Computed values

Crystal, Space group, System, Functional, Remark, Volume [Å³ per atom], experiment
rhombohedral AlCu₄Co₂, R3m, -, r2SCAN, doubtful, 12, -
tetragonal SnAuCu, I4/mmm, -, PBEsol, -, 18, -
tetragonal Al₂Pt₄MnV, P4mm, -, PET-OMat-S (machine-learned potential), -, 15, -
rhombohedral Pd₃Sb₂Sn₃, R-3m, -, PBEsol, -, 21, -
trigonal WTeO₆, P-3, -, r2SCAN, -, 12, -
tetragonal Sb₂GaP₂As, I4mm, -, PBEsol, -, 21, -
Sn4Ta4TeSe3, I4mm, -, rVV10, -, 24, -
Mg3Y4Ag, P4/mmm, -1% biaxial strain in the (110) plane, PET-OMat-S (machine-learned potential), -, 26, -
Rb, Im-3m, -, PBEsol, -, 86, "volume = 88.70 Å³/atom (90 K, diffraction)"
Sc3Ag3VSe8, R-3m, -, PET-OMat-S (machine-learned potential), -, 23, -
trigonal ordered ZnS₀.₇₅Se₀.₂₅, P3m1, -, PBEsol, -, 20, -
tetragonal Ga₄CuNi₅, P4/mmm, -, MACE-MPA-0 (machine-learned potential), -, 12, -
Pd7Cd, Fm-3m, -, WC, -, 15, -
tetragonal Cu₂Y₂S₅, P4₂/m, -, r2SCAN, -, 20, -
Ni3Sb, P63/mmc, -, PET-OMat-S (machine-learned potential), -, 13, Ni3Sb (Pmmn): volume = 13.02 Å³/atom (diffraction)
hexagonal Ni₅Pu, P6/mmm, -, PET-OMat-S (machine-learned potential), -, 13, volume = 13.62 Å³/atom (diffraction)